1. Ba2SrTi3O9 (space group P4mm): HSE06 calculated minimum direct band gap 3.747 eV
2. Cd3Mg2S4Se (space group R3m): PBE electron effective mass m* 0.17 mₑ
3. Sc2Pd2Pb (space group P4/mbm): PET-OMat-S (machine-learned potential) average volume per atom 19.9 Å3/atom
4. HfGeO4 (space group I-4m2): SevenNet-l3i5 (machine-learned potential) c44 44.21 GPa, Voigt-Reuss-Hill Poisson ratio ν_VRH 0.351, longitudinal wave velocity of the polycrystalline aggregate 5.909 km s⁻¹, aggregate shear-wave velocity V_S 2.833 km s⁻¹, Debye temperature Θ_D from the average sound velocity 407.1 K
5. TiTaO4 (space group Cmmm): PBEsol average volume per atom 11.1 Å3/atom
6. CuCrAsI (space group R3m), (0001) in-plane biaxial strain of +2%: PBE total magnetic moment per atom 0.75 Bohr magnetons per atom
7. Mo2SSe3, two-dimensional (2D) nanosheet: HSE03 (remark: doubtful) E_vac − E_CBM 3.82 eV
8. Ga3AlO6 (space group Cm), (001)-plane biaxial strain: -1.5%, cell clamped out of plane: PBEsol average nearest-neighbor distance 1.843 Å, smallest first-neighbour distance of gallium 1.824 Å, longest Ga bond length in the first coordination shell 2.038 Å
9. orthorhombic tridymite (silica) (space group C2221), (001) in-plane biaxial strain of -2.4%: PBE+D3(BJ) average volume per atom 12.7 Å3/atom; vs experiment: unstrained SiO2 (C2221): volume = 15.08 Å³/atom (diffraction)
10. RuCo4Si10 (space group Immm): PBEsol (remark: doubtful: it includes the strain energy of another functional's geometry) formation energy -0.52 eV atom⁻¹
11. Ta2TiVC4 (space group C2/m): optB86b-vdW density of states N(E) averaged over approximately E_F ± 0.2 eV 0.418 states/eV per atom
12. TiPtTe4 (space group P2/m): PBE+D3(BJ) volumetric mass density 8.190 g/cm³, average nearest-neighbor distance 2.723 Å, cell length a 5.820 Å, unit cell dimension b 3.913 Å, cell parameter along the c axis 6.707 Å, interaxial angle β in the conventional cell 90.48 deg
13. AlN (space group P-6m2): optB88-vdW (remark: without LO-TO splitting) highest phonon wavenumber at q = 0 (without LO–TO splitting) 850 cm⁻¹; vs experiment: AlN (F-43m): highest zone-centre phonon = 646 cm⁻¹ (film, infrared spectroscopic ellipsometry)
14. Sn3Si7 (space group R3m): r2SCAN+rVV10 (remark: doubtful: the gap is so narrow that the bands may be inverted) harmonic average of the effective mass of holes over crystal directions 0.163 mₑ
15. HfZrTiN3 (space group Imm2), (001) in-plane biaxial strain of -0.75%: rev-vdW-DF2 average volume per atom 11.0 Å3/atom
16. Ta2Ag (space group I4/mcm): PBEsol density of states N(E) averaged over approximately E_F ± 0.2 eV 0.778 states/eV per atom
17. BaMnS3 (space group P63/mmc): HSE06 total magnetic moment per atom 0.60 Bohr magnetons per atom
18. LiPtF6 (space group R-3): vdW-DF-cx average volume per atom 12.3 Å3/atom
19. RuCo2 (space group Fm-3m): PET-OMat-S (machine-learned potential) average volume per atom 14.3 Å3/atom
20. Ca2CuFeO4 (space group P4/mmm), +2.4% biaxial strain in the (001) plane: SevenNet-l3i5 (machine-learned potential) average volume per atom 12.9 Å3/atom
21. CuPt-ordered InAlP2: HSE06@PBE calculated bandgap energy 2.05 eV; vs experiment: In0.5Al0.5P (zincblende random alloy, F-43m): smallest direct gap = 2.6 eV (film, low-temperature optical absorption)
22. BaCu3Ga4 (space group P4/mmm): r2SCAN (remark: doubtful: it includes the strain energy of another functional's geometry) formation energy -0.19 eV atom⁻¹
23. Ta2GeC (space group Immm): PBE formation energy -0.18 eV atom⁻¹
24. GaGe2SbS5 (space group P3m1): HSE06 calculated bandgap energy 0.60 eV
25. TaVNb2S8, two-dimensional (2D) nanosheet: PBE electron work function 5.42 eV
26. Mn2AsBr (space group P3m1), external pressure of 4 GPa: rVV10 cell length a 3.758 Å, cell parameter along the c axis 6.659 Å, volumetric mass density 5.398 g/cm³, average nearest-neighbor distance 2.474 Å, smallest first-neighbour distance of manganese 2.432 Å, longest Mn bond length in the first coordination shell 2.758 Å
27. Sn2SSe3 (space group P3m1): B3LYP calculated bandgap energy 1.60 eV
28. NbV2O6 (space group P-3m1): r2SCAN+D3(BJ)-ATM (remark: doubtful: the average over energy may be far from the value at the Fermi level itself, and can even change the other way) density of states N(E) averaged over approximately E_F ± 0.2 eV 0.577 states/eV per atom
29. GeSi2C3 (space group P3m1): rev-vdW-DF2 cell length a 2.776 Å, cell parameter along the c axis 10.41 Å, volumetric mass density 3.941 g/cm³, average nearest-neighbor distance 1.834 Å
30. PtAgCu3 (space group R3m): MACE-MPA-0 (machine-learned potential) lowest q = 0 optical phonon frequency ν_opt (minus sign if imaginary) 47.88 cm⁻¹
31. praseodymium cuprate (Pr2CuO4) (space group I4/mmm): MACE-MPA-0 (machine-learned potential) average volume per atom 14.3 Å3/atom; vs experiment: volume = 13.69 Å³/atom (diffraction)
32. Cd2AsCl (space group P3m1): PBEsol cell length a 4.433 Å, cell parameter along the c axis 6.757 Å, volumetric mass density 4.840 g/cm³, average nearest-neighbor distance 2.604 Å, smallest first-neighbour distance of cadmium 2.537 Å, longest Cd bond length in the first coordination shell 2.773 Å